Q: What does r2SCAN+SOC give for the (100) face of Ca₂Ag (space group I4/mmm, #139) (7.3 Å film)?
A: The theoretical electronic band gap is 0.00 eV.

Task: estimate the PBEsol result for Co₂PdSi₂ (space group P4/mbm, #127).
Answer: cell volume per atom 11.5 A^3/atom

Q: What does BEEF-vdW give for Ta6SnPb (space group F4132) (remark: doubtful: it includes the strain energy of another functional's geometry)?
A: The enthalpy of formation is 0.16 eV atom⁻¹.

Q: What does optB86b-vdW+SOC give for NbRu₂Fe (space group P4/mmm, #123)?
A: The theoretical electronic band gap is 0.00 eV.

Task: estimate the MN15-L result for CaH₄O₂Br₂ (space group C2/m, #12).
Answer: median optical transition energy 9.411 eV

Task: estimate the LDA result for the (10-10) face of Al₃AsSb₂ (space group P6₃mc, #186) (7.3 Å film).
Answer: surface energy γ 0.62 J/m2

Task: estimate the HSE12s result for the (100) face of Al₅P₂Sb₃ (space group I-4m2, #119) (6.2 Å film) (remark: doubtful: it includes the strain energy of another functional's geometry).
Answer: surface energy γ 0.76 J/m2

Task: estimate the r2SCAN result for the (100) face of CuTa₂O₆ (space group Imm2, #44) (11.3 Å film).
Answer: conduction band minimum below the vacuum level 6.01 eV

Q: What does r2SCAN give for a (101) slab of Ba₄CaZn (about 8 Å thick (on the ordered crystal's own axes))?
A: The density of states within about 0.2 eV of the Fermi energy is 1.684 states/eV per atom.

Task: estimate the r2SCAN result for the (0001) face of CoNi₂Al₄ (space group R-3m, #166) (6.5 Å film).
Answer: density of states within about 0.2 eV of the Fermi energy 0.281 states/eV per atom

Q: What does LDA give for TaOsSb (space group F-43m, #216)?
A: The effective mass of electrons is 0.30 mₑ.

Q: What does PET-OMat-S+D3(BJ) (machine-learned potential) give for Ga₅PSb₄ (space group Imm2, #44)?
A: The cell volume per atom is 26.9 A^3/atom.

Q: What does PBEsol give for the Va_{Zr} (q = 0) defect in Hf₃Zr₃VBi₂ (space group P31m, #157) (27-atom cell) (remark: doubtful: the average over energy may be far from the value at the Fermi level itself, and can even change the other way)?
A: The density of states within about 0.4 eV of the Fermi energy is 0.858 states/eV per atom.

Q: What does LDA give for Sc₂Mo₂C₃ (space group P-1, #2)?
A: The density of states within about 0.4 eV of the Fermi energy is 0.392 states/eV per atom.

Q: What does r2SCAN give for the (110) face of InSnI₃ (space group C2/m, #12) (8.6 Å film)?
A: The surface energy γ is 0.10 J/m2.

Task: estimate the rVV10 result for a (110) film of CeAl (about 9 Å thick, with Y for the outermost Ce).
Answer: theoretical electronic band gap 0.00 eV

Q: What does r2SCAN give for LaZn2In (space group Pmma)?
A: The cell volume per atom is 22.3 A^3/atom.

Q: What does r2SCAN+D3(BJ) give for a two-dimensional structure of Sb₂S₃ (space group P2₁/m, #11) (2 layers)?
A: The hole eff. mass (directional harmonic avg.) is 0.262 mₑ.

Q: What does MACE-MPA-0 (machine-learned potential) give for the (110) face of Zr₄Cu₃ (space group I4/mmm, #139) (11.4 Å film)?
A: The surface energy γ is 1.52 J/m2.

Q: What does PBEsol give for the (110) face of K₂MnH₆ (space group Fm-3m, #225) (5.7 Å film)?
A: The conduction band minimum below the vacuum level is 3.15 eV.

As measured, CoFe (Pm-3m) has a volume of 11.66 Å³/atom (diffraction).
Q: What does PBEsol give for CoFe (space group Cmme)?
A: The cell volume per atom is 10.9 A^3/atom.

Q: What does r2SCAN give for the Na_{Fe} defect in Fe₃Ge (space group Pm-3m, #221) (1 in 24)?
A: The cell parameter a is 3.695 Å, the doped-site bond distance d_avg, averaged over the 12 nearest neighbours is 2.687 Å and the relative change in volume per atom is 2.349 %.

Q: What does r2SCAN give for the (100) surface of Sr5S4Se (space group C2/m) (12.3 Å film)?
A: The surface energy γ is 1.22 J/m2.

Task: estimate the r2SCAN result for the Va_{Co} (q = 0) defect (site 1 of 4) in Ti₃NbCo₈ (space group Cm, #8) (36-atom cell).
Answer: density of states within about 0.4 eV of the Fermi energy 1.291 states/eV per atom